Simulation summary

HSEsol predicts that LaNiGa (P-6m2) has a DOS near EF (about ±0.2 eV) of 0.606 states/eV per atom and an average Fermi velocity of 5.533 10⁵ m/s.
HISS+SOC gives MgPd2Cu (Fm-3m) a B0 of 123 GPa.
DFT-r2SCAN gives Mg5ZnO6 (P4/mmm) a κl,avg (300 K) of 22.54 W/(m K), a 300 K lattice thermal conductivity (LTC) transverse to the c axis of 25.92 W/(m K), a lattice contribution to the c-axis thermal conductivity at room temperature of 15.79 W/(m K) and an isotopically pure lattice thermal conductivity κ_pure at room temperature, averaged over x, y and z of 23.67 W/(m K).
DFT-PBEsol gives Mo4V2C3 (P31m) a B0 of 270 GPa.
DFT-r2SCAN predicts that HfSn2S6 (P-31m) has a calculated VBM–CBM gap of 1.0 eV.
MACE-MPA-0 (machine-learned potential) predicts that Hf2CrMn3 (R-3m) (under uniaxial strain of +0.75% in the [1-100] direction) has an E(ε) − E(0) of 0.463 meV/atom and a uniaxial tensile stress (negative in compression) of 1.381 GPa.
optB86b-vdW predicts that Rb2TeBr4I2 (C2/m) has an effective mass of electrons of 0.46 m_e.
MACE-MPA-0 (machine-learned potential) predicts that CrN (P63mc) has a V/N of 8 Å³ per atom. In the lab, CrN (Fm-3m) shows a volume of 8.92 Å³/atom (diffraction).